Hf_Cu in chalcopyrite copper gallium selenide in I-42d (on 1 of 8 sublattice sites) was studied in vdW-DF-C09 (remark: doubtful: it includes the strain energy of another functional's geometry), where its ΔE_sub equals 1.26 eV.
The (100) surface of BaRhGe3 in I4mm (11.3 Å film) was studied in DFT (LDA), where its work function φ equals 3.51 eV.
Within MACE-MPA-0 (machine-learned potential), Sb_Si in tetragonal calcium silicon nitride in I-42d (on 1 of 16 sublattice sites) is found to have a ΔE_sub of 4.30 eV.
cubic Ba2ZrTaO6 in Fm-3m was studied in WC, where its calculated electronic band gap equals 0.00 eV.
a (311)-oriented cubic Rh3Ga surface in Pm-3m (11.4 Å thick) was studied in DFT-HSE06, where its density of states within about 0.2 eV of the Fermi energy equals 0.630 states/eV per atom.
a (100)-oriented tetragonal Tl2HgGeTe4 surface in I-42m (12.5 Å thick) was studied in DFT-HSE06 (remark: doubtful: it includes the strain energy of another functional's geometry), where its surface formation energy equals 0.12 J/m².
Within rVV10, P_Te in monoclinic Pt3S4Te2 in C2/m (on 1 of 6 sublattice sites) is found to have a density of states within about 0.4 eV of the Fermi energy of 0.271 states/eV per atom.
Ca3MgC6 in Pm was studied in DFT-r2SCAN, where its orientationally averaged effective hole mass (harmonic average) equals 1.173 m₀, its Voigt–Reuss–Hill shear modulus equals 20.06 GPa, its Young's modulus (Voigt–Reuss–Hill average) equals 54.99 GPa, its ν_VRH equals 0.371, its longitudinal sound speed in the polycrystalline material equals 6.541 km s⁻¹ and its polycrystalline shear wave velocity equals 2.964 km s⁻¹.
monoclinic ordered Cs0.5K1.5CuP in Pm was studied in DFT-HSE06, where its calculated widest gap in the density of states around EF equals 1.665 eV and its calculated occupied-unoccupied gap equals 1.665 eV.
monoclinic lithium orthotantalate in C2/m was studied in revPBE0, where its calculated widest gap in the density of states around EF equals 5.004 eV and its calculated occupied-unoccupied gap equals 5.004 eV. As measured, Li3TaO4 (alloy, Fm-3m) has a band gap of 4.65 eV.
Within DFT-r2SCAN, Si substituting for O in rock-salt BaO in Fm-3m (6.25% Si) (remark: doubtful) is found to have a max. atomic spin moment ms of 1.074 μB.
Within vdW-DF3-opt1, monoclinic Ti4Al7Ge in C2 (middle impurity pair) (remark: doubtful: it includes the strain energy of another functional's geometry) is found to have an E(pair) − E(isolated defects) of 0.079 eV.
Within HSE12s, the (110) surface of Ir4Rh4Ni in I4/mmm (11.3 Å film) (remark: doubtful: it includes the strain energy of another functional's geometry) is found to have a surface formation energy of 2.75 J/m².
Within HSE12, a (110)-oriented tetragonal Ni4ZnAl3 surface in P4/mmm (4.0 Å thick) is found to have a work function φ of 4.58 eV.
Within DFT-r2SCAN, monoclinic YAu6Al in C2/m is found to have an atomic volume of 18.3 Å^3/atom.
Within DFT-HSE06, orthorhombic Na2LiSc6Nb3N12 in Fmm2 is found to have a Na–neighbour distance averaged over the 6 closest atoms of 2.340 Å.
orthorhombic indium(III) sulfide in Imm2 was studied in DFT-r2SCAN, where its calculated smallest direct gap equals 1.308 eV. In the lab, In2S3 (β, tetragonal, spinel type, I41/amd) shows a smallest direct gap of 2.03 eV.
Within DFT-HSE06, a (100)-oriented tetragonal Ti2TaNi2Al5 surface in P4/mbm (4.3 Å thick) is found to have a work function φ of 4.04 eV.
Within DFT-r2SCAN, a (11-20)-oriented trigonal Pd2CuAl3 surface in P-3m1 (4.3 Å thick) is found to have a work function φ of 4.76 eV.
Within optB86b-vdW, orthorhombic Sc3CoAg2 in Cmmm is found to have a density of states within about 0.4 eV of the Fermi energy of 0.809 states/eV per atom.
cubic ScAgZn2 in Fm-3m was studied in r2SCAN+SOC, where its density of states within about 0.4 eV of the Fermi energy equals 0.354 states/eV per atom.
A neutral Ga vacancy (site 4 of 6) in Ga6PSb5 in P3m1 (36-atom cell) was studied in DFT-r2SCAN, where its mean radial shift ⟨Δr⟩ of the defect's first neighbours (negative if inward) equals -0.329 Å and its maximum host-atom displacement equals 0.340 Å.
A neutral Si vacancy (next to 2 Co, 4 Ni and 3 Pt) in CoPt4Ni3Si4 in Pm (24-atom cell) was studied in r2SCAN+SOC, where its density of states within about 0.4 eV of the Fermi energy equals 0.584 states/eV per atom.
Within HISS, Se_N in cubic manganese mononitride in Fm-3m (on 1 of 16 sublattice sites) (remark: not the ground state) is found to have a M_tot per cell of 64.05 μB and a max. atomic spin moment ms of 3.786 μB.
tetragonal Mg2PdH4 in I4/mmm was studied in DFT-PBEsol (remark: doubtful: it relaxed to a cell whose proportions differ from the given one's by over 8%), where its atomic volume equals 8.9 Å^3/atom.
A (001)-oriented film of DyTiGe (thickness ~8 Å, Sc replacing the outermost Dy atoms) was studied in DFT-r2SCAN (remark: doubtful), where its work function φ equals 2.92 eV.
monoclinic CaBiTeSeBr in C2/m was studied in DFT-r2SCAN, where its density ρ equals 5.210 g cm⁻³, its average distance from each atom to its closest neighbor equals 2.847 Å, its a equals 14.18 Å, its cell length b equals 4.255 Å, its c lattice constant equals 11.36 Å and its conventional unit-cell parameter β equals 94.98 deg.
Within DFT-HSE06, a (110)-oriented film of WIr (~8 Å thick ({100} of the parent cubic lattice)) is found to have a work function φ of 4.90 eV.
A neutral N vacancy in YInAl2N4 in I-4 (40-atom cell) was studied in mBEEF, where its M_tot per cell equals 0.999 μB and its max. atomic spin moment ms equals 0.133 μB.
Zn_As in tetragonal cadmium diarsenide in I4122 (on 1 of 16 sublattice sites) was studied in DFT-PBEsol, where its calculated widest gap in the density of states around EF equals 0.233 eV and its calculated occupied-unoccupied gap equals 0.000 eV. When undoped CdAs2 (I4122) is measured, the band gap is 1.0 eV (approximate value, crystalline).
monoclinic beryllium diphosphide in C2/c was studied in DFT-r2SCAN, where its calculated electronic band gap equals 1.06 eV.
Within DFT-HSE06, a (110)-oriented orthorhombic MoPtPd surface in Imm2 (11.2 Å thick) is found to have a work function φ of 5.15 eV.